Simulation summary

| Compound | Space group | Case | Method | Remark | Electron affinity [eV] | measured |
|---|---|---|---|---|---|---|
| chalcopyrite lithium gallium diselenide(110) surface | - | 6.2 Å thick layer | DFT (PBEsol) | - | 3.6 | - |
| NaGeN(11-20) surface | #186 | 7.8 Å thick layer | DFT (PBE) | - | 2.2 | - |
| MoS2 | - | sheet | WC | - | 4.3 | - |
| BiSbSTe2 | R3m | sheet, 2 layers | HSE06@PBE | doubtful | 4.2 | - |
| 1T-SnSSe | - | 2D sheet, 2-layer-thick film | r2SCAN+rVV10 | doubtful | 5.6 | - |
| GeSb2Se2Te2 | R3m | sheet, 2 layers | DFT (LDA) | doubtful | 4.7 | - |
| zirconium(IV) oxide(100) surface | #29 | 7.9 Å thick layer | DFT (PBE) | doubtful: a label or description may not fit the structure that was computed | 3.5 | ZrO2 (phase not stated): electron affinity 2.4 eV |
| MgZnO₂(100) surface | #31 | 9.9 Å thick layer | DFT (PBE) | - | 3.6 | - |
| SiGeO₄(100) surface | #4 | 4.4 Å thick layer | DFT (LDA) | - | 4.6 | - |
| PbF2 | Fm-3m | (111) surface, 3.4 Å film | DFT (LDA) | - | 3.6 | - |
| beta-gallium sesquioxide(100) surface | #12 | 6.0 Å thick layer | DFT (LDA) | - | 5.1 | electron affinity 4 eV (single crystal, (100) face, photoemission spectroscopy) |
| Sc₄InN₅(010) surface | #71 | 6.8 Å thick layer | DFT (LDA) | - | 3.6 | - |
| AgInI₄ | #10 | 2D sheet, thickness 1 layer | HSE06@PBE | - | 4.7 | - |
| CdZn₂S₂Se(100) surface | #44 | 7.9 Å thick layer | AM05 | - | 3.7 | - |
| MoW2S6 | - | neutral Mo vacancy in a sheet, 36-atom cell | DFT (PBEsol) | - | 5.4 | - |
| Li₂AgP(0001) surface | #194 | 7.7 Å thick layer | DFT (r2SCAN) | - | 1.8 | - |
| δ-GaSe | P63mc | sheet, 1 layer | DFT (LDA) | - | 3.9 | GaSe (phase not stated): electron affinity 3.35 eV |
| SnGeO₄(100) surface | #65 | 9.7 Å thick layer | HSE06@PBE | - | 7.0 | - |
| SnPtSe4 | C2/m | sheet, 2 layers | PBE+D3(BJ) | - | 4.8 | - |
| indium(II) sulfide | - | 2D sheet | DFT (r2SCAN) | - | 4.4 | - |
| LiAlO2 | P41212 | (001) surface, 9.4 Å film | HSE06@PBE | - | 2.2 | - |
| In3Ga2P3As2 | R3m | (11-20) surface, 8.2 Å film | PBE+D3 | - | 3.9 | - |
| Al₂SeS | #186 | 2D sheet, 3-layer-thick film | PBE+D3(BJ) | doubtful | 4.2 | - |
| dibismuth tritelluride | #166 | 2D sheet, 2-layer-thick film | HSE06+D3(BJ) | - | 4.3 | Bi2Te3 (R-3m): electron affinity 5.2 eV |